[ωB97X-D3(BJ)] gaseous ZrOI⁻, singlet, anion of: iodooxozirconium: Zr–O distance = 1.748 Å, Zr–I distance = 2.791 Å, bond angle ∠(I–Zr–O) = 114 deg
[ωB97M-V without VV10//ωB97X-D3(BJ)] gaseous InCl3(PMe3), name: trichloro(trimethylphosphine)indium: molecular dipole moment = 8.55 D
[rev-vdW-DF2] BCl(a) → B(a) + Cl(a) dissociation step on the Mo(111) facet (remark: not checked against measurements): reaction energy with each species adsorbed separately = -0.76 eV
[ωB97M-V/SMD//B3LYP-D4] aqueous Si-O scission with F⁻ as the etching species (Si(OH)3-OSi(OH)3 cluster for SiO2), 1 further explicit water, etchant at 1 mol/L, associative path (remark: this method missed its lab check; with so few waters the separated reactants lie too high, so the etchant seems too reactive): Gibbs energy of activation at 25 °C taken as the largest increase from the reactants or any preceding minimum = 47.4 kJ/mol, log10 of the per-bond transition state theory rate in s⁻¹ at 25 °C in 1 M etchant = 4.5
[r²SCAN with a full core hole] non-crystalline In–Ga–Zn oxide with [In]:[Ga]:[Zn] = 10:1:1, O atom (neighbours In at 2.07 Å (which has 5 O), In at 2.15 Å (6 O), In at 2.19 Å (6 O)), non-defective cell, melt-quench realization 2, spectrum broadened by 1 eV, photon energies calibrated using the experimental ZnO peak (remark: not checked against measurements; a learned potential made the glass): X-ray absorption cross-section σ at O K-edge peak 1 of 3 = 0.89 Mb, σ_abs at O K-edge peak 2 of 3 = 0.78 Mb, O K-edge NEXAFS cross section at the 3rd of 3 maxima = 0.64 Mb
[r2SCAN] khatyrkite (CuAl2), ruthenium on the copper site (Ru_Cu) (remark: not checked against measurements): V_rel = 3.7 Å3, slope of the defect formation energy versus biaxial strain in the (001) plane (tensile positive) = -43 meV/%, strain derivative of the defect formation energy under uniaxial tension along [100] = -14 meV/%
[r2SCAN] ordinary near-interface As–As bond in Al2O3/GaAs(001) (As-terminated substrate), 1.0 Å into the GaAs from interface 1, the upper As-terminated (001) face of GaAs against Al2O3, total charge 0, reaction: As-As + H2 → As-H + H-As (remark: one path at one site in one model; not checked against measurements): forward energy barrier = 1.39 eV, activation energy for the reverse reaction, E_a,r = 0.94 eV, ΔE = E_final − E_initial = 0.45 eV
[rev-vdW-DF2//r²SCAN+rVV10] H-covered silicon (001) surface with 2×1 periodicity, apart from the reaction site, containing one Ga atom in the nearest like top-layer site not bonded to the reaction site, reaction Cl* + H* → HCl(g) (recombinative desorption) at the two atoms of one dimer (Si-Cl and Si-H), no Ga–H bond, A = 2.36 nm² (remark: not checked against measurements): E_rxn to fully separated products = 2.77 eV, surface reaction energy excluding product desorption = 2.53 eV, E_des (product) = 0.24 eV
[optB88-vdW//rev-vdW-DF2] 3C-SiC [F-43m] (remark: not checked against measurements): E_form = -0.25 eV/atom; vs experiment: formation enthalpy -73.19 kJ/mol (298.15 K)
[r²SCAN-D4/SMD//B3LYP-D4] HF-assisted hydrolysis of the Si–Ge bond in the SiGe cluster model Si(GeH3)(OH)2-GeH3 in aqueous solution, 3 extra explicit H2O, [etchant] = 1 M, direct route, no adduct (remark: this method missed its lab check): reactant-complex free energy at 25 °C, referenced to the free reactants = 14.0 kJ/mol, ΔG(separated reactants → TS1) at 25 °C for Si–Ge cleavage with Si–O formation and H transfer = 73.0 kJ/mol, ΔG of the intermediate vs. separated reactants (bond broken, new group bound to the center, 25 °C) = 59.2 kJ/mol, ΔG of the product complex vs. separated reactants (25 °C) = -71.0 kJ/mol
[r²SCAN-D4/SMD//B3LYP-D4] H3PO4-induced Si–N scission of Si(OSiH3)2(NH2)-NHSiH3 (SiON cluster model) in water, associative pathway, 3 additional explicit waters, etchant concentration 1 mol/L (remark: this method missed its lab check; the change with temperature is unreliable; probably overstates the barrier, as another protonated group would leave first; ωB97M-V's Si-N barriers are far below those from measured etch rates): log10 of the per-bond transition state theory rate in s⁻¹ at 80 °C in 1 M etchant = 8.0, log10 of the per-bond transition state theory rate in s⁻¹ at 160 °C in 1 M etchant = 6.7
[r²SCAN on r²SCAN+rVV10 geometries] freestanding (100)-oriented tetragonal Hf0.5Zr0.5O2 (P42/nmc) thin film with a thickness of 8 cation layers, indexed with a = 3.6 Å, b = 3.6 Å, c = 5.2 Å, alternating Hf/Zr layers, coverage of 3 H2O per 37 Å² surface cell on each side (remark: the same calculation in r2SCAN+rVV10 missed its lab check; it may have no barrier to the lower form; only metastable): E_surf (mean of both faces, relative to the crystal and free H2O at 0 K) = -0.24 J/m^2
[a collision-limit estimate on r²SCAN-D4//PBE0-D3(BJ)] gas-phase reaction NbF4(NEtMe) → NbF4 + NEtMe (remark: not checked against measurements): upper-bound log10 k(p→∞) at 200 °C, with k in s⁻¹ = -13.2, upper-bound log10 k(p→∞) at 300 °C, with k in s⁻¹ = -7.5, upper-bound log10 k(p→∞) at 400 °C, with k in s⁻¹ = -3.5
[r²SCAN + dilute-defect thermodynamics with r²SCAN vibrations] Al3Hf [I4/mmm], interstitial Hf, in an open site, not as a dumbbell, lowest such form found, D022 structure (remark: not checked against measurements): log₁₀ of the thermal-equilibrium defect concentration per lattice site at 400 °C at exact stoichiometry = -26.1, log10 c_eq (per lattice site) at 400 °C, Al-rich by 0.2 at.% = -35.9, log10 c_eq (per lattice site) at 400 °C, Hf-rich by 0.2 at.% = -22.0
[HSE06-D3(BJ)//r²SCAN+rVV10] amorphous SiO2 with 4.1 OH per nm², reaction O-H* + MoOCl4 → O-MoOCl3* + HCl at a full inhibitor layer of butylphosphonic acid (bound by BuPO3H2 + OH* → PC4H10O3* + H2O; 3.4 per nm²), less one molecule per cell,, 1.45 nm² cell (remark: not checked against measurements; one patch of a glass that a learned potential made; the slab has a lower form): energy of the transition state with respect to the separated reactants = 0.74 eV, activation energy E_a referenced to the adsorbed state = 2.22 eV, shift of the transition-state energy by the inhibitor, inhibited less uninhibited surface, each at its best site = 1.14 eV, energy change of reaction from isolated reactants to adsorbed products = -0.23 eV, reaction energy from the separated reactants to the separated products = -0.10 eV
[B2GP-PLYP-D3(BJ)//ωB97X-D3(BJ)] LaCl2⁻ + Cl dissociation channel of electron attachment to an isolated LaCl3 molecule (remark: not checked against measurements): thermochemical threshold at 0 K = 3.97 eV